DFT results

When Mn3Sn (Pm-3n, #223) is calculated with mTASK (remark: not the ground state), the density of electronic states g(E) within roughly 0.2 eV on either side of the Fermi level is 0.418 states/eV per atom, the spin polarization around the Fermi energy is 15.63 % and the maximum site-projected spin moment is 4.105 Bohr magnetons. When Mn3Sn (P63/mmc) is measured, the ordered moment is 2.54 μB (single crystal, for Mn, single-crystal neutron diffraction at 300 K).
When ruthenium monosilicide (Pmmn, #59) is calculated with MS-B86bl, the density of electronic states g(E) within roughly 0.2 eV on either side of the Fermi level is 0.465 states/eV per atom and the average band velocity magnitude at E_F is 3.930 10⁵ m/s.